InAl$_3$AsBi$_3$ in Cm; PET-OMat-S (machine-learned potential); wavenumber of the lowest-lying optical phonon at the Brillouin zone centre (negative if imaginary) 24.17 cm^-1
Ba$_2$TiPbO$_6$ in P4/mmm; DFT (PBEsol); length of lattice vector a 4.149 Å; unit-cell parameter c 8.248 Å; ρ$_{calc}$ 7.318 g/cm^3; avg. NN distance r$_{NN}$ 2.180 Å; shortest Pb–neighbor distance in the first coordination shell 2.074 Å; maximum first-shell bond length around lead 2.212 Å
HfZrO$_4$ in P-4m2, (001) biaxial strain, ε = -1.2%; DFT (PBEsol); wavenumber of the lowest-lying optical phonon at the Brillouin zone centre (negative if imaginary) 117.4 cm^-1; direction-averaged optical dielectric constant 5.357
Cs$_4$HfTiCl$_{12}$ in R-3m, 8 GPa; RPBE; calculated E$_{gap}$ 2.33 eV
LiNi$_2$SnF$_9$ in Cccm; r2SCAN meta-GGA; magnetic moment per atom 0.00 μB per atom
HfZrSn$_2$S$_8$ in Pm, (001) biaxial strain, ε = -2%; r2SCAN+D3(BJ); electron effective mass m* 0.69 mₑ
ZnCdSe$_2$ in P3m1; PET-OMAD-S (machine-learned potential); K$_0$ 55 GPa
Pt2In3Al in Cmmm; PET-MAD-S 1.6 (machine-learned potential); volume 20.8 Å³/atom
WMoSTe$_3$ in P-3m1; rev-vdW-DF2; calculated E$_{gap}$ 0.00 eV
α-quartz SiO$_2$ in P3$_2$21, 4.5 GPa; GW (G0W0@PBE); calculated minimum direct energy gap 9.511 eV; vs observed: SiO2 (P42/mnm) at ambient pressure: optical gap 8.75 eV (single crystal, 290 K, optical absorption threshold)
CuBiOTe in P4/nmm, (001) biaxial strain, ε = -0.5%; DFT (PBE); DOS near E$_F$ (about ±0.2 eV) 0.092 states/eV per atom; E(ε) − E(0) 0.460 meV atom⁻¹; average in-plane normal stress (+ tensile, − compressive) -0.594 GPa
Sn$_2$Ge$_5$Si in R3m; DFT (PBE); formation energy from the elements 0.07 eV atom⁻¹
Cd3SeTe2 in I-4m2; DFT (PBEsol); volume 32.1 Å³/atom
hexagonal delafossite CuScO$_2$; DFT-LDA; calculated E$_{gap}$ 2.34 eV; vs observed: CuScO2 (3-layer polytype, R-3m): optical gap 3.88 eV (powder, UV-vis absorption spectra)
La$_3$Al in Pm-3m, in the La$_3$In lattice; DFT (PBEsol); DOS near E$_F$ (about ±0.2 eV) 1.449 states/eV per atom; average band velocity magnitude at E$_F$ 2.930 10⁵ m/s
WMo$_3$N$_4$ in Imm2, uniaxial strain ∥ [001]: -3.6%; DFT-LDA; volume 9.7 Å³/atom
Zr$_2$TiSiO$_8$ in Cmmm, uniaxial strain ∥ [100]: -2%; rigid-ion Morse (force field); E(ε) − E(0) 4.371 meV atom⁻¹; σ$_{uniaxial}$ (tensile > 0) -6.417 GPa
CuAl$_4$ in C2/m, 10 GPa; DFT (PBE); DOS near E$_F$ (about ±0.2 eV) 0.343 states/eV per atom
SnP in I4mm; PET-MAD-S 1.6 (machine-learned potential); volume 22.4 Å³/atom
La$_2$Au$_4$AgGa in R-3m; DFT (PBE); DOS near E$_F$ (about ±0.2 eV) 0.513 states/eV per atom
AgCuAl in Imm2, uniaxial strain ∥ [001]: +3%; r2SCAN meta-GGA; calculated E$_{gap}$ 0.00 eV
AlB$_3$N$_4$ in C2/m; rVV10; calculated E$_{gap}$ 2.75 eV
Zn$_2$SnGeO$_6$ in R3, 16 GPa; HSE06@PBE; calculated E$_{gap}$ 3.99 eV
Co$_6$HfZr$_2$Si$_6$ in C2/m, (001) biaxial strain, ε = +0.8%; r2SCAN meta-GGA; volume 13.3 Å³/atom